LDA predicts that rock-salt SnTe in Fm-3m has a G_Hill of 32.82 GPa, a Young's modulus (Voigt–Reuss–Hill average) of 80.48 GPa, a second-order elastic constant C11 of 141.7 GPa, a second-order elastic constant C12 of 2.64 GPa, a second-order elastic constant C44 of 18.80 GPa and a ν_H of 0.226. As measured, it has a shear modulus of 20.8 GPa (isotropic average of measured elastic constants), a Young's modulus of 51.2 GPa (ultrasonic pulse echo), a C11 of 109.3 GPa (298 K), a C12 of 2.1 GPa (cubic, 293 K), a C44 of 11.72 GPa (298 K) and a Poisson's ratio of 0.267 (isotropic average of measured elastic constants).
GFN1-xTB (tight binding) predicts that Al6NP5 in C222 has a G_Hill of 36.36 GPa, a Young's modulus (Voigt–Reuss–Hill average) of 93.39 GPa, a ν_H of 0.284, a theoretical Vickers hardness (H_v, empirical model) of 5.491 GPa, a polycrystalline P-wave velocity of 7.235 km/s and a shear sound speed (polycrystalline) of 3.973 km/s.
MACE-MPA-0 (machine-learned potential) gives Sc2InAl2N5 in R-3m a G_Hill of 110.8 GPa, a Young's modulus (Voigt–Reuss–Hill average) of 282.8 GPa, a second-order elastic constant C11 of 394.7 GPa, a second-order elastic constant C12 of 159.4 GPa, a second-order elastic constant C13 of 99.94 GPa and a second-order elastic constant C33 of 390.9 GPa.
PET-OMAD-S (machine-learned potential) predicts that InGaN2 in P3m1 has a G_Hill of 67.04 GPa, a Young's modulus (Voigt–Reuss–Hill average) of 175.0 GPa, a second-order elastic constant C11 of 239.7 GPa, a second-order elastic constant C12 of 106.7 GPa, a second-order elastic constant C13 of 89.19 GPa and a second-order elastic constant C33 of 300.7 GPa.
PBEsol predicts that Pb3SnSeTe3 in P4/mmm has a G_Hill of 28.16 GPa, a Young's modulus (Voigt–Reuss–Hill average) of 70.67 GPa, a second-order elastic constant C11 of 85.63 GPa, a second-order elastic constant C12 of 53.74 GPa, a second-order elastic constant C13 of 6.11 GPa and a second-order elastic constant C33 of 129.0 GPa.
MACE-MPA-0 (machine-learned potential) predicts that PtCoPd in I4mm has a G_Hill of 87.86 GPa, a Young's modulus (Voigt–Reuss–Hill average) of 231.1 GPa, a second-order elastic constant C11 of 354.1 GPa, a second-order elastic constant C12 of 107.0 GPa, a second-order elastic constant C13 of 167.8 GPa and a second-order elastic constant C33 of 284.7 GPa.
PET-MAD-S 1.6 (machine-learned potential) gives AgSn2As2 in R-3m a G_Hill of 10.71 GPa, a Young's modulus (Voigt–Reuss–Hill average) of 29.99 GPa, a second-order elastic constant C11 of 89.31 GPa, a second-order elastic constant C12 of 40.59 GPa, a second-order elastic constant C13 of 33.04 GPa and a second-order elastic constant C33 of 66.56 GPa.
SevenNet-0+D3(BJ) (machine-learned potential) predicts that Li3SrScTe4 in P-43m has a G_Hill of 6.46 GPa, a Young's modulus (Voigt–Reuss–Hill average) of 18.02 GPa, a second-order elastic constant C11 of 41.65 GPa, a second-order elastic constant C12 of 21.69 GPa, a second-order elastic constant C44 of 4.80 GPa and a ν_H of 0.394.
PBE gives baddeleyite-type HfO2 a G_Hill of 95.00 GPa, a Young's modulus (Voigt–Reuss–Hill average) of 245.7 GPa, a ν_H of 0.293, a polycrystalline P-wave velocity of 5.742 km/s and a shear sound speed (polycrystalline) of 3.106 km/s. Measurements on it find a shear modulus of 109.2 GPa (powder, sonic resonance at room temperature) and a Young's modulus of 240 GPa (monoclinic, 298 K). Measurements on HfO2 (phase not stated) find a Poisson's ratio of 0.2.
SevenNet-0 (machine-learned potential) predicts that Na2YTe2F in Cmmm has a G_Hill of 15.89 GPa, a Young's modulus (Voigt–Reuss–Hill average) of 40.62 GPa, a ν_H of 0.278, a polycrystalline P-wave velocity of 3.658 km/s, a shear sound speed (polycrystalline) of 2.029 km/s and an elastic-constant Debye temperature T_D of 218.2 K.
PET-OMAD-S (machine-learned potential) gives Y3Si2Br in P-3m1 a G_Hill of 32.20 GPa, a Young's modulus (Voigt–Reuss–Hill average) of 77.60 GPa, a second-order elastic constant C11 of 88.44 GPa, a second-order elastic constant C12 of 22.27 GPa, a second-order elastic constant C13 of 24.53 GPa and a second-order elastic constant C33 of 75.42 GPa.
EAM (force field) gives AlW6 in Fmmm a G_Hill of 102.0 GPa and a Young's modulus (Voigt–Reuss–Hill average) of 265.5 GPa.